DFT results

PET-MAD-S 1.6+D3(BJ) (machine-learned potential) run on MoWS4 (space group P-6m2), +2% biaxial strain in the (0001) plane, other dimensions held (remark: without LO-TO splitting) finished: ω_max(Γ) = 429 cm^-1
DFT (r2SCAN) run on TaNbC2 (space group P-6m2), +1.6% biaxial strain in the (0001) plane (remark: without LO-TO splitting) finished: ω_max(Γ) = 689 cm^-1
DFT (LDA) run on zinc-blende GaBi (space group F4̄3m, No. 216) (remark: without LO-TO splitting) finished: ω_max(Γ) = 188 cm^-1
DFT (LDA) run on rock-salt NaCl (space group Fm-3m) (remark: without LO-TO splitting) finished: ω_max(Γ) = 189 cm^-1; vs expt.: NaCl (Fm-3m): highest zone-centre phonon = 164 cm⁻¹ (film, far-infrared transmission)
DFT-PBEsol run on hafnium tungsten nitride (HfWN₂) (space group P6̄m2, No. 187) (remark: without LO-TO splitting) finished: ω_max(Γ) = 586 cm^-1
rev-vdW-DF2 run on tungsten molybdenum selenide (WMoSe₄) (space group P6̄m2, No. 187), under biaxial strain of -1% in the (0001) plane (remark: without LO-TO splitting) finished: ω_max(Γ) = 346 cm^-1
MACE-MPA-0 (machine-learned potential) run on RuNiAl2 (space group P4/mmm), -0.8% biaxial strain in the (001) plane (remark: without LO-TO splitting) finished: ω_max(Γ) = 375 cm^-1
PET-MAD-S 1.6+D3(BJ) (machine-learned potential) run on indium scandium nitride (InScN₂) (space group R3m, No. 160) (remark: without LO-TO splitting) finished: ω_max(Γ) = 585 cm^-1
DFT-PBEsol run on As₂S₃, nanosheet (remark: without LO-TO splitting) finished: ω_max(Γ) = 384 cm^-1
DFT-PBEsol run on cubic Cs₃AlF₆ (space group Fm3̄m, No. 225), ε_[111] = -1%, uniaxial (remark: without LO-TO splitting) finished: ω_max(Γ) = 548 cm^-1
MACE-MPA-0 (machine-learned potential) run on magnesium mercury zinc telluride (MgHgZnTe₃) (space group P3m1, No. 156), biaxially strained by -4.5% in the (0001) plane, cell otherwise fixed (remark: without LO-TO splitting) finished: ω_max(Γ) = 275 cm^-1
DFT-PBEsol run on Cu4OS (space group P-43m), +2% uniaxial strain along [111], other dimensions held (remark: without LO-TO splitting) finished: ω_max(Γ) = 590 cm^-1
DFT-PBEsol run on magnesium cadmium calcium telluride (Mg₂CdCaTe₄) (space group Cm, No. 8) (remark: without LO-TO splitting) finished: ω_max(Γ) = 258 cm^-1
MACE-MPA-0+D3(BJ) (machine-learned potential) run on cuprite-type Ag₂O, biaxially strained by +1.6% in the (001) plane, cell otherwise fixed (remark: without LO-TO splitting) finished: ω_max(Γ) = 490 cm^-1; vs expt.: unstrained Ag2O (Pn-3m): highest zone-centre phonon = 540 cm⁻¹ (powder, 300 K, far-infrared absorption)
MACE-MPA-0 (machine-learned potential) run on Ta₄InTe₄Se₄ (space group F4̄3m, No. 216) (remark: without LO-TO splitting) finished: ω_max(Γ) = 204 cm^-1
PBE+D3(BJ) run on HfSSe (space group P2/m, No. 10) (remark: without LO-TO splitting) finished: ω_max(Γ) = 310 cm^-1
r2SCAN+SOC run on cubic Laves phase Be₂Ta, external pressure of 12 GPa (remark: without LO-TO splitting) finished: ω_max(Γ) = 710 cm^-1
DFT-PBE run on BaSnSO6 (space group F-43m) (remark: without LO-TO splitting) finished: ω_max(Γ) = 677 cm^-1
DFT-PBE run on CdMgSSe (space group P3m1) (remark: without LO-TO splitting) finished: ω_max(Γ) = 321 cm^-1
EAM (force field) run on intermetallic Co₃Pd (space group P6̄m2, No. 187) (remark: without LO-TO splitting) finished: ω_max(Γ) = 301 cm^-1
SevenNet-0 (machine-learned potential) run on Na2TaNbO6 (space group R3) (remark: without LO-TO splitting) finished: ω_max(Γ) = 899 cm^-1
MACE-MPA-0 (machine-learned potential) run on tungsten tin sulfide (WSnS₄) (space group Cmmm, No. 65) (remark: doubtful: it relaxed to a cell whose proportions differ from the given one's by over 8%; without LO-TO splitting) finished: ω_max(Γ) = 349 cm^-1
PBE+D3(BJ) run on InGaSSe (space group P6̄m2, No. 187) (remark: without LO-TO splitting) finished: ω_max(Γ) = 317 cm^-1
MACE-MPA-0 (machine-learned potential) run on strontium zirconium tin oxide (Sr₂ZrSnO₆) (space group Pmm2, No. 25) (remark: without LO-TO splitting) finished: ω_max(Γ) = 734 cm^-1
Stillinger-Weber (force field) run on Cd₂Hg₂S₃Se (space group P3m1, No. 156), under biaxial strain of -1% in the (101̄0) plane (remark: without LO-TO splitting) finished: ω_max(Γ) = 372 cm^-1
DFT-PBE run on cesium platinum fluoride (Cs₂PtF₆) (space group P3̄m1, No. 164) (remark: without LO-TO splitting) finished: ω_max(Γ) = 544 cm^-1; vs expt.: highest zone-centre phonon = 590.7 cm⁻¹ (low-temperature Raman)
DFT-PBE run on Al2AsSb (space group P-4m2) (remark: without LO-TO splitting) finished: ω_max(Γ) = 348 cm^-1
MACE-MPA-0 (machine-learned potential) run on platinum sulfide (PtS₂), nanosheet (remark: without LO-TO splitting) finished: ω_max(Γ) = 323 cm^-1
GFN1-xTB (tight binding) run on Sn3GeSi (space group R3m) (remark: without LO-TO splitting) finished: ω_max(Γ) = 375 cm^-1
GFN1-xTB (tight binding) run on MoSSe, sheet (remark: without LO-TO splitting) finished: ω_max(Γ) = 374 cm^-1
DFT-PBEsol run on intermetallic InAl₂ (space group I4/mmm, No. 139), external pressure of 4 GPa (remark: without LO-TO splitting) finished: ω_max(Γ) = 295 cm^-1
EAM (force field) run on intermetallic TiMo (space group Cmmm, No. 65), ε_[010] = -1.6%, uniaxial (remark: doubtful: it relaxed to a cell whose proportions differ from the given one's by over 8%; without LO-TO splitting) finished: ω_max(Γ) = 294 cm^-1